Computed values

Calculations on Be (space group P6<sub>3</sub>/mmc, no. 194) ((10-10) plane strained biaxially by -1.5%) with PBEsol yield a volume of 7.6 Å3/atom. When unstrained Be (P63/mmc) is measured, the volume is 8.11 Å³/atom (diffraction).

With PBEsol, we obtain for Cu<sub>2</sub>As (space group P4/nmm, no. 129) a theoretical band gap of 0.00 eV.

Calculations on BAlN<sub>2</sub> (space group P-4m2, no. 115) with PET-OMAD-S (machine-learned potential) yield an elastic stiffness coefficient c<sub>44</sub> of 192.3 GPa, a Poisson's ratio (Hill) of 0.237, an empirically estimated Vickers hardness of 25.14 GPa, a longitudinal acoustic velocity (polycrystalline average) of 11.94 km s⁻¹, a speed of sound (shear waves, polycrystal) of 7.012 km s⁻¹ and a θ<sub>D</sub> from the mean sound velocity of 1154 K.

With PBEsol, we obtain for zinc-blende GaP (space group F-43m) (-0.75% biaxial strain in the (001) plane) a volume of 19.9 Å3/atom. Experiment gives unstrained GaP (F-43m) a volume of 20.24 Å³/atom (diffraction).